Ca3AsSb [Pmm2], +1% biaxial strain in the (001) plane by PET-OMAD-S (machine-learned potential) -> volume per atom 35.6 Å³/atom
CdHg2Te3 [C2], +3% uniaxial strain along [100] by r²SCAN -> volume per atom 33.1 Å³/atom
hafnium silicate [F-43m, No. 216] by SevenNet-l3i5 (machine-learned potential) -> volume per atom 23.4 Å³/atom; vs measured: HfSiO4 (I41/amd): volume 10.73 Å³/atom (diffraction)
zincblende gallium arsenide [F-43m, No. 216], biaxially strained by -3% in the (001) plane by r²SCAN -> volume per atom 22.0 Å³/atom; vs measured: unstrained GaAs (F-43m): volume 22.59 Å³/atom (diffraction)
rocksalt cesium fluoride, biaxially strained by +2% in the (001) plane by GGA-PBEsol -> volume per atom 27.0 Å³/atom; vs measured: unstrained CsF (Fm-3m): volume 27.11 Å³/atom (diffraction)
CdZnS<sub>2</sub> [P3m1, No. 156], biaxially strained by +0.5% in the (0001) plane by PET-OMat-S (machine-learned potential) -> volume per atom 23.3 Å³/atom
Au<sub>2</sub>SiP<sub>2</sub> [Cmcm, No. 63], under an applied pressure of 3 GPa by GGA-PBE -> volume per atom 19.4 Å³/atom
NbReS<sub>4</sub> [R3m, No. 160], under an applied pressure of 1.5 GPa by PBE+D3(BJ) -> volume per atom 16.9 Å³/atom
2H delafossite copper gallium oxide, biaxially strained by +1% in the (0001) plane by GGA-PBE -> volume per atom 11.6 Å³/atom; vs measured: unstrained CuGaO2 (R-3m): volume 11.32 Å³/atom (diffraction)
BaAl<sub>2</sub>SnO<sub>6</sub> [P4/mmm, No. 123] by MACE-MPA-0 (machine-learned potential) -> volume per atom 11.3 Å³/atom
α-sodium aluminate [R-3m, No. 166], uniaxial strain ∥ [1-100]: -0.5% by PBE+D3 -> volume per atom 9.4 Å³/atom
HfTi<sub>4</sub>N<sub>5</sub> [Immm, No. 71], under an applied pressure of 8 GPa by optB88-vdW -> volume per atom 9.8 Å³/atom
TiSnO4 [Pnc2], -2.4% uniaxial strain along [010] by GGA-PBEsol -> volume per atom 11.2 Å³/atom
K<sub>4</sub>CdP<sub>2</sub> [R-3m, No. 166] by PET-OMat-S (machine-learned potential) -> volume per atom 36.8 Å³/atom
Ba<sub>2</sub>ZrSnO<sub>6</sub> [P4/mmm, No. 123] by GGA-PBEsol -> volume per atom 14.3 Å³/atom
lithium bismuthate [R-3c, No. 167], biaxially strained by -2% in the (0001) plane by GGA-PBEsol -> volume per atom 11.7 Å³/atom
cubic sodium sulfide by RPBE -> volume per atom 25.2 Å³/atom; vs measured: volume 23.39 Å³/atom (diffraction)
SnGeSi<sub>2</sub>O<sub>8</sub> [P1, No. 1], uniaxial strain ∥ [001]: -0.8% by PET-OMat-S (machine-learned potential) -> volume per atom 17.5 Å³/atom
InGaNSb [Pmn2<sub>1</sub>, No. 31] by SevenNet-0 (machine-learned potential) -> volume per atom 20.7 Å³/atom
Hf<sub>3</sub>S<sub>4</sub>Se<sub>2</sub> [P-3m1, No. 164], biaxially strained by +2% in the (0001) plane by SevenNet-0+D3(BJ) (machine-learned potential) -> volume per atom 22.7 Å³/atom
In<sub>2</sub>Ga<sub>2</sub>N<sub>3</sub>As [Pmm2, No. 25], biaxially strained by +1.5% in the (100) plane by MACE-MPA-0 (machine-learned potential) -> volume per atom 16.6 Å³/atom
WSnSe<sub>4</sub> [P-6m2, No. 187], biaxially strained by +2.4% in the (0001) plane by LDA -> volume per atom 22.1 Å³/atom
Sn<sub>7</sub>Ge<sub>3</sub>Si<sub>6</sub> [Pm, No. 6], biaxially strained by -1.5% in the (010) plane by GGA-PBEsol -> volume per atom 25.9 Å³/atom
TmSb [F-43m] by GGA-PBE -> volume per atom 43.3 Å³/atom; vs measured: TmSb (Fm-3m): volume 29.65 Å³/atom (diffraction)